DFT results

HSE06 predicts that Ag5LaSe4 (#12) ((100) biaxial strain, ε = -0.8%) has a calculated E_g^dir of 0.520 eV.
mTASK gives WS2 (P-6m2) (at 1.5 GPa) a calculated bandgap of 1.85 eV. As measured, WS2 (P-6m2) has an optical gap of 2.0 eV (film, 1 layer, photoluminescence).
SevenNet-l3i5 (machine-learned potential) gives BiSnAu2 (#156) a cell volume per atom of 25.2 A^3/atom.
r2SCAN predicts that Sn2Co4Y2La (#12) has a N(E) within ~0.2 eV of E_F of 0.652 states/eV per atom, a spin polarisation in the vicinity of the Fermi level of -51.38 % and a maximum site-projected spin moment of 1.470 Bohr magnetons.
HSE06 predicts that GaPdMg (#14) has a calculated bandgap of 0.00 eV.
SevenNet-l3i5 (machine-learned potential) gives SnSrO3 (#74) ((100) biaxial strain, ε = +2%) a ΔE vs. the undeformed cell of 9.769 meV per atom and a mean in-plane stress (negative in compression) of 5.506 GPa.
MACE-MPA-0 (machine-learned potential) predicts that CrAu4 (C2/m) has a cell volume per atom of 17.6 A^3/atom.
PBEsol gives Ca4Zn2N2BiSb (#123) (ordering with P4/mmm symmetry, 100% of pairs unlike) a calculated bandgap of 0.00 eV.
PBEsol predicts that CrNb3C2N2 (#156) (ferromagnetically ordered) has a magnetic moment of 0.20 μB per atom.
PET-OMat-S (machine-learned potential) gives ZnCuAgY3Li3 (#174) a Hill-averaged shear modulus G_H of 7.01 GPa, an E_VRH of 19.93 GPa, an elastic modulus C11 of 50.11 GPa, an elastic modulus C12 of 33.04 GPa, an elastic modulus C13 of 42.56 GPa and an elastic modulus C33 of 46.64 GPa.
HSE06+D3 gives HfS2Br2 (C2/m) (+4.5% biaxial strain in the (001) plane) a calculated E_g^dir of 2.569 eV and a mean in-plane stress (negative in compression) of 3.562 GPa.
HSE06+D3 gives N (P42/mnm) (remark: doubtful: two programs disagree under rVV10) a cell volume per atom of 21.0 A^3/atom.